Simulation summary

| crystal | space group | system | theory | remark | result | measured |
|---|---|---|---|---|---|---|
| BiLiO₃ | R3̄c | - | DFT (PBEsol) | - | average electron effective mass 0.54 m_0 | - |
| CuBiH4 | R-3m | - | PET-MAD-S 1.6 (machine-learned potential) | - | enthalpy of formation 0.60 eV per atom | - |
| BiCd₄YO₄ | P4/mmm | - | AM05 | - | calculated VBM–CBM gap 0.00 eV | - |
| hexagonal Li₃Sb | P6₃/mmc | - | DFT (PBEsol) | - | K0 28 GPa | - |
| LaN | P6₃mc | cell parameters taken from AcN | DFT (r2SCAN) | - | mean nearest-neighbor separation 2.507 Å; average La-site bond length (4 nearest neighbors) 2.542 Å | - |
| Bi₂Te₃ | - | nanosheet | HSE06@PBE | - | ionization potential 5.68 eV | - |
| MgNaSb | P4/nmm | under biaxial strain of -2.4% in the (001) plane | PBE+D4 | - | total energy per atom referenced to zero strain 6.949 meV atom⁻¹; average in-plane normal stress (+ tensile, − compressive) -1.741 GPa | - |
| GaYAs2 | P3m1 | - | HSE06@PBE | - | calculated smallest valence-to-conduction band gap at the same k-point 0.818 eV | - |
| ordered NiGe₀.₅Si₀.₅ | Pmm2 | - | DFT-LDA | - | DOS within ~0.2 eV of EF 0.292 states/eV per atom; average electron speed at the Fermi level 6.008 10⁵ m/s | - |
| SnS₂ | I4̄2d | - | PBE+D3(BJ) | - | calculated smallest valence-to-conduction band gap at the same k-point 1.576 eV | SnS2 (CdI2 type, P-3m1): smallest direct gap = 2.88 eV (single crystal, forbidden direct transitions, optical absorption) |
| AlGa₂N₂P | P3m1 | under biaxial strain of +0.75% in the (0001) plane | optB88-vdW | - | DOS within ~0.4 eV of EF 0.063 states/eV per atom | - |
| Nb2Se3S | - | sheet | DFT (r2SCAN) | - | DOS within ~0.2 eV of EF 0.734 states/eV per atom | - |
| NiFe₃P | Pm3̄m | - | PET-OMat-S (machine-learned potential) | - | enthalpy of formation 0.46 eV per atom | - |
| Fe₄La₂Si₃Sb | P4mm | - | DFT (PBE) | - | enthalpy of formation -0.54 eV per atom | - |
| BiSbSe₂Te | - | nanosheet | DFT-LDA | - | electron affinity (EA) 4.93 eV | - |
| CoAg | P-6m2 | - | DFT (PBE) | - | DOS within ~0.2 eV of EF 1.109 states/eV per atom; average electron speed at the Fermi level 3.047 10⁵ m/s; spin polarisation of the electronic states near the Fermi level -73.58 %; maximum spin magnetic moment on a single atom 1.804 μB | - |
| 4H-SiC | - | +2% [112̄0] uniaxial strain | MACE-MPA-0 (machine-learned potential) | without LO-TO splitting | highest Γ-point phonon frequency 872 cm⁻¹ | unstrained SiC (3-layer polytype, F-43m): highest zone-centre phonon = 795 cm⁻¹ (Raman) |
| Ge6S5Se | P-3m1 | - | DFT (PBEsol) | - | enthalpy of formation -0.28 eV per atom | - |
| ordered W₀.₅Mo₀.₅O₃ | - | nanosheet, in-plane strain: +0.75%, biaxial | DFT (PBEsol) | - | mean nearest-neighbor separation 1.780 Å; z_max − z_min of the atomic positions 6.281 Å; min. W–1NN distance 1.697 Å; longest center-to-vertex distance in the W coordination polyhedron 2.029 Å | - |
| cubic Laves phase LaAl2 | Fd-3m | - | DFT (PBE) | without LO-TO splitting | highest Γ-point phonon frequency 313 cm⁻¹ | - |
| ZnGeO₃ ilmenite | - | (101̄0) biaxial strain, ε∥ = +1%, ε⊥ = 0 | HSE06@PBE | - | calculated smallest valence-to-conduction band gap at the same k-point 3.869 eV | - |
| Cu₃NiAs₂ | P4̄m2 | cell parameters taken from PtCu₃As₂ | RPBE | - | DOS within ~0.2 eV of EF 0.435 states/eV per atom | - |
| NdSH | P4/nmm | - | DFT (PBE) | - | Hill-averaged shear modulus GH 44.84 GPa; E_Hill 111.7 GPa; elastic stiffness c11 147.7 GPa; elastic stiffness c12 51.20 GPa; elastic stiffness c13 49.78 GPa; elastic stiffness c33 85.59 GPa | - |
| W3MoS3Se5 | P3m1 | -1.2% biaxial strain in the (0001) plane | PBE+D3(BJ) | - | directional harmonic mean hole mass ⟨1/mh*⟩⁻¹ 1.263 m_0; total energy per atom referenced to zero strain 4.647 meV atom⁻¹; average in-plane normal stress (+ tensile, − compressive) -3.217 GPa | - |
| ordered Ta₀.₅Nb₀.₅N | P3̄m1 | (0001) biaxial strain, ε∥ = +2.4%, ε⊥ = 0 | DFT (PBE) | - | mean nearest-neighbor separation 2.242 Å; min. Nb–1NN distance 2.243 Å; longest center-to-vertex distance in the Nb coordination polyhedron 2.259 Å | - |
| Al₂Ga₂GeO₈ | C2/m | +2.4% [001] uniaxial strain | DFT (PBE) | - | longest center-to-vertex distance in the O coordination polyhedron 1.971 Å; mean strain normal to the load axis -0.668 % | - |
| calcite-type InBO3 | R-3c | - | DFT (PBE) | - | crystallographic density Dx 5.329 g/cc; mean nearest-neighbor separation 1.547 Å; cell length a 4.884 Å; c lattice constant 15.72 Å; average In-site bond length (6 nearest neighbors) 2.195 Å | a = 4.78, c = 15.49 Å (G0_1 (calcite type)) |
| Al₂GaLuO₆ | R3 | - | DFT (PBE) | - | crystallographic density Dx 6.377 g/cc; mean nearest-neighbor separation 1.944 Å; cell length a 5.126 Å; c lattice constant 13.55 Å; average Lu-site bond length (6 nearest neighbors) 2.242 Å | - |
| InGaSe2 | P-6m2 | - | PBE+D3(BJ) | - | K0 29 GPa | - |
| TiO2-II | Pbcn | +1.5% biaxial strain in the (100) plane, other dimensions held | GFN1-xTB (tight binding) | doubtful | average electron effective mass 4.39 m_0 | unstrained TiO2 (anatase, I41/amd): electron mass = 1 m_e (approximate) |
| SnTiSi₂O₈ | Immm | - | DFT (PBE) | - | directional harmonic mean hole mass ⟨1/mh*⟩⁻¹ 1.844 m_0; Hill-averaged shear modulus GH 127.8 GPa; E_Hill 321.4 GPa; Poisson's ratio (Voigt–Reuss–Hill average) 0.257; polycrystalline longitudinal sound velocity 8.899 km s⁻¹ | - |
| B₂NP | R3m | under biaxial strain of +3% in the (0001) plane | DFT-LDA | without LO-TO splitting | highest Γ-point phonon frequency 994 cm⁻¹ | - |